Simulation summary

CsNbF6 (space group F-43m) was studied in HSE06, where its calculated band gap equals 7.93 eV.

Within HSE06, LuCu5S4 (space group P2/m) is found to have a calculated band gap of 2.24 eV.

Within r²SCAN, hexagonal Ge1 Ru1 Ti1 (space group #189) is found to have a calculated band gap of 0.00 eV.

Within HSE06, monoclinic As1 Os1 Te1 (space group #14) is found to have a calculated band gap of 1.96 eV.

Within HSE06, AgMnInTe3 (space group Cm) is found to have a calculated band gap of 1.30 eV.

monoclinic Cu3 O4 V1 (space group #15) was studied in HSE06, where its calculated band gap equals 1.58 eV. When Cu3 O4 V1 (I-42m) is measured, the optical gap is 1.17 eV (roughly, at an unstated temperature, by diffuse reflectance, on a powder).

Within HSE06, K2BeF4 (space group Fd-3m) is found to have a calculated band gap of 8.27 eV.

Within HSEsol, rhombohedral Li1 Rb1 S4 Zn3 (space group #160) is found to have a calculated band gap of 2.96 eV.

tetragonal Be1 H4 O4 P2 (space group #122) was studied in r2SCAN+rVV10, where its calculated band gap equals 6.69 eV.

Within r²SCAN, monoclinic Na1 O8 V1 W2 (space group #3) is found to have a calculated band gap of 0.91 eV.

monoclinic Ni1 O6 Sr2 Ta1 (space group #12) was studied in r²SCAN, where its calculated band gap equals 1.08 eV.

orthorhombic Br2 Cl4 Cr1 Mn2 (space group #58) was studied in r2SCAN+U+rVV10, where its calculated band gap equals 1.10 eV.

monoclinic Br1 I3 Ta1 (space group #8) was studied in evGW0, where its calculated band gap equals 1.87 eV.

Within PBE, tetragonal Al1 F4 Hg2 (space group #139) is found to have a calculated band gap of 0.00 eV.

monoclinic Br2 I3 Nb1 (space group #12) was studied in HSE06, where its calculated band gap equals 1.73 eV.

Within HSE06, tetragonal Au1 Br1 Cl2 Cs1 (space group #139) is found to have a calculated band gap of 1.09 eV.

trigonal I10 La6 Pd1 (space group #164) was studied in HSE06, where its calculated band gap equals 0.00 eV.

hexagonal C1 F1 La1 O3 (space group #189) was studied in PBE0, where its calculated band gap equals 7.62 eV.

Within r²SCAN, orthorhombic Gd4 O4 Se3 (space group #38) is found to have a calculated band gap of 1.56 eV. In experiments on Gd4 O4 Se3 (C2/m), the band gap is 1.46 eV (powder, diffuse reflectance).

Ra2AcSbO6 (space group P-3m1) was studied in r2SCANh, where its calculated band gap equals 3.36 eV.

Within r2SCAN+U+rVV10, triclinic Co1 F4 N2 O2 (space group #2) is found to have a calculated band gap of 0.00 eV.

Within r2SCAN+rVV10, CdTlSb (space group Pnma) is found to have a calculated band gap of 0.00 eV.

monoclinic H2 Mg1 O4 Si1 (space group #6) was studied in HSE06, where its calculated band gap equals 7.02 eV.

monoclinic Al1 H1 O2 (space group #4) was studied in r2SCAN+rVV10, where its calculated band gap equals 5.12 eV.

monoclinic As1 Pd1 S1 (space group #15) was studied in HSE06, where its calculated band gap equals 1.45 eV.

Within HSE06, tetragonal Cl5 Li1 Mg1 Rb2 (space group #123) is found to have a calculated band gap of 5.53 eV.

trigonal Cl1 H3 Sr2 (space group #164) was studied in r2SCANh, where its calculated band gap equals 3.09 eV.

orthorhombic Ba1 O6 Sr5 (space group #65) was studied in HSE06, where its calculated band gap equals 4.03 eV.

monoclinic Hg2 O1 (space group #14) was studied in PBEsol, where its calculated band gap equals 0.38 eV.

Within PBE0, Tl2TiF6 (space group P-3m1) is found to have a calculated band gap of 6.41 eV.

Lu2CI2 (space group R-3m) was studied in r2SCAN+rVV10, where its calculated band gap equals 0.69 eV.

Within HSE06, Hg2BrCl (space group I4mm) is found to have a calculated band gap of 3.14 eV.